DFT results

* V5Al4 (space group I4/mmm): LDA density of states within about 0.2 eV of the Fermi energy 0.589 states/eV per atom
* ScGaO3 (space group P63/mmc, hexagonal): r2SCAN V/N 11.7 Å³/atom
* BaBiAlS4 (space group C2/m): PET-OMAD-S (machine-learned potential) (remark: without LO-TO splitting) highest Γ-point phonon frequency 510 1/cm
* NbV4Rh (space group F-43m, cubic): PET-OMat-S (machine-learned potential) G_Hill 60.60 GPa, Young's modulus (Voigt–Reuss–Hill average) 163.7 GPa, C11 249.5 GPa, C12 149.6 GPa, C44 68.94 GPa, Hill-averaged Poisson ratio 0.351
* Ce2N2Cl5 (space group Cmmm): PBEsol density of states within about 0.2 eV of the Fermi energy 1.107 states/eV per atom
* Ti4CoAu8Al3 (space group P4/mmm, tetragonal), under 8 GPa pressure: PBEsol+SOC magnetic moment 0.26 μB per atom
* Ti6Ga2O (space group Fm-3m): PBEsol min. optical phonon freq. at Γ (imag. as negative) 153.7 1/cm
* RaAgSH (space group P4/nmm, tetragonal): r2SCAN me* 0.27 m₀
* hafnium oxide (HfO2) (space group Pca21, orthorhombic), -2.25% [001] uniaxial strain: HSE06+BSE index of refraction at 589 nm (excitons included) 2.249; vs measured: unstrained HfO2 (phase not stated): refractive index = 1.95 (infrared)
* Ba2Pt3AgSn4 (space group P-4m2, tetragonal): PBEsol heat of formation -0.73 eV/atom
* Sc4Bi2PSe (space group P4/mmm, tetragonal): PBEsol density of states within about 0.2 eV of the Fermi energy 0.302 states/eV per atom, G_Hill 44.41 GPa, Young's modulus (Voigt–Reuss–Hill average) 111.9 GPa, C11 180.9 GPa, C12 26.14 GPa, C13 26.47 GPa
* NaCuS (space group Cmcm, orthorhombic): MACE-MPA-0 (machine-learned potential) heat of formation -0.66 eV/atom
* ordered In0.75Ga0.25P0.5Sb0.5 (space group Pm, monoclinic): HSE06 theoretical band gap Eg 0.00 eV
* MgVN2 (space group R-3m, rhombohedral), FM state: LDA (remark: doubtful: it includes the strain energy of another functional's geometry) heat of formation -1.34 eV/atom
* HfW2N3 (space group P21/m, monoclinic): mBEEF density of states within about 0.4 eV of the Fermi energy 0.275 states/eV per atom
* Sn4CGe3 (space group P3m1): PBEsol V/N 25.1 Å³/atom
* Cu2GaMnSe4 (space group I-42m, tetragonal): MS-PBEl (remark: doubtful: it includes the strain energy of another functional's geometry) heat of formation -0.39 eV/atom
* carbon ditelluride (CTe2) (space group Cmce, orthorhombic): HSE06 theoretical direct band gap 1.266 eV
* Co4Pt3Mn2 (space group C2/m, monoclinic), ε_biax = -3.6% in the (001) plane: PBEsol a-axis lattice constant 10.65 Å, b-axis length 3.516 Å, lattice constant c 6.055 Å, D_calc 14.26 g/cm^3, mean nearest-neighbour (NN) spacing 2.435 Å, shortest Pt–X distance (X in the first shell) 2.521 Å
* GaTlBi2 (space group Ama2, orthorhombic): PET-OMAD-S (machine-learned potential) heat of formation 0.16 eV/atom
* Ta2O5 (space group Cmmm), +3.6% shear strain between [001] and [100]: DSH theoretical direct band gap 5.228 eV; vs measured: unstrained Ta2O5 (Amm2): band gap = 4.0 eV (powder, diffuse reflectance)
* Ta3MoO8 (space group I4/mmm, tetragonal): r2SCAN heat of formation -2.45 eV/atom
* AgBi3As2Te2 (space group P-4m2, tetragonal): PBEsol heat of formation 0.15 eV/atom
* Cd2ZnS2Se (space group Cmc21): LDA (remark: doubtful: it includes the strain energy of another functional's geometry) heat of formation -0.65 eV/atom